Calculated properties

NaRh2As2 in I4/mmm | DFT-r2SCAN | V/N: 19.2 Å^3/atom
Zn(OH)2 in #36 | DFT-r2SCAN | ρ_calc: 3.92 g/cm^3 | decomposition energy (negative if stable): 38 meV atom⁻¹ | crystal binding energy relative to isolated atoms: 3.61 eV/atom [experiment: Zn(OH)2 (orthorhombic, P212121): density = 3.05 g/cm³ (298 K)]
VMoO5 in #85 | r2SCAN+U+rVV10 | formation energy: -2.09 eV/atom
Li3Fe2Cr2O8 in #12 | a test of r2SCAN+U's magnetic order (no splitting calculated) | mean AM spin splitting at the HSE06 level: 0.000 eV
LiInW2O8 in P2/c, no spin | r2SCANh | V/N: 11.3 Å^3/atom [experiment: LiInW2O8 (C2/c): volume = 11.47 Å³/atom (293 K, diffraction)]
Mn2ScSbO6 in #146 | r2SCAN+U | ρ_calc: 5.32 g/cm^3 | decomposition energy (negative if stable): 7 meV atom⁻¹
NaMnF3 in #140, transition: Néel | r2SCAN+U fit to orders, Monte Carlo | Néel temperature from energy mapping: 80 K [experiment: NaMnF3 (Pnma): Néel temperature = 60 K (neutron scattering)]
PtInI7 in #2 | DFT-HSE06 | calculated E_g^dir: 1.57 eV
Ba9P4Br6 in #12 | DFT-r2SCAN | formation energy: -1.93 eV/atom
NaPd3O4 in #223 | DFT-PBE | net magnetization: 0.00 μB per atom
Cs2TcF6 in #164 | DFT-r2SCAN | spin polarisation of the current along its most favourable direction: 0.0 % | largest altermagnetic band splitting: 0.00 eV | average altermagnetic spin splitting: 0.000 eV
RhBr2Cl in #70 | r2SCAN+rVV10 | formation energy: -0.69 eV/atom
P2OSF4 in #11 | r2SCAN+D4 | net magnetization: 0.00 μB per atom
K4ScCr2F12 in Fdd2 | a study of an altermagnet's splitting in HSE06 (with r2SCAN+U's k-mesh correction) (remark: from a coarse k-mesh) | mean AM spin splitting at the HSE06 level: 0.092 eV
ZrSbSe2 in #164 | r2SCAN+rVV10 | V/N: 27.6 Å^3/atom
CsIrO4 in #15 | DD-r2SCANH with spin-orbit coupling | calculated energy band gap: 3.10 eV
Mn4Fe3ZnC2 in #166 | DFT-r2SCAN | ρ_calc: 6.62 g/cm^3 | decomposition energy (negative if stable): 117 meV atom⁻¹ | crystal binding energy relative to isolated atoms: 4.31 eV/atom | density of states at the Fermi energy: 0.45 per eV per atom
Cs2TiGa2As4 in #132 | DFT-r2SCAN | V/N: 29.0 Å^3/atom
Ti6CoSb in #200 | DFT-r2SCAN | ρ_calc: 5.97 g/cm^3 | decomposition energy (negative if stable): 96 meV atom⁻¹ | crystal binding energy relative to isolated atoms: 4.65 eV/atom | density of states at the Fermi energy: 0.96 per eV per atom
Li3In2GaSn3 in #44 | DFT-r2SCAN | V/N: 24.1 Å^3/atom
K3H(BH4)2 in #164 | DFT-HSE06 | calculated energy band gap: 4.89 eV
PBrCl8 in #8, element: Cl | r2SCAN+D4 | V_zz(Cl): 57.72 10²¹ V/m² | EFG asymmetry parameter η at Cl: 0.01 | ³⁵Cl quadrupolar coupling constant C_Q: 114.03 MHz | ³⁵Cl nuclear quadrupole resonance frequency: 57.02 MHz
MnF2 in #62 | r2SCAN+U+rVV10 | ρ_calc: 3.80 g/cm^3 | decomposition energy (negative if stable): 62 meV atom⁻¹ [experiment: MnF2 (P42/mnm): density = 3.891 g/cm³ (298 K)]
SrCuF4 in I4/mcm | DFT-r2SCAN | bulk modulus B: 74 GPa